Simulation summary

Cs2LiAsBr6 [P4/mmm] by PET-MAD-S 1.6 (machine-learned potential) → bulk modulus B_0 18 GPa
Pt [Fm-3m] by GGA-PBEsol → bulk modulus B_0 290 GPa; vs observed: bulk modulus 278.3 GPa (298 K, isothermal)
cubic GeTiO3 by GGA-PBE → bulk modulus B_0 182 GPa
tantalum arsenide (TaAs) [I4_1md] by PET-MAD-S 1.6+D3(BJ) (machine-learned potential) → bulk modulus B_0 159 GPa
SnGeSi2O8 [C2/m] by rigid-ion Morse (force field) → bulk modulus B_0 279 GPa
zirconium germanate (ZrGeO4) [Pmc2_1] by MACE-MPA-0 (machine-learned potential) → bulk modulus B_0 112 GPa; vs observed: ZrGeO4 (I41/a): bulk modulus 238 GPa (high-pressure angle-dispersive powder X-ray diffraction)
CoCu [R-3m] by EAM (force field) → bulk modulus B_0 140 GPa
Zn4Se3Te [Cm] by MACE-MPA-0+D3(BJ) (machine-learned potential) → bulk modulus B_0 60 GPa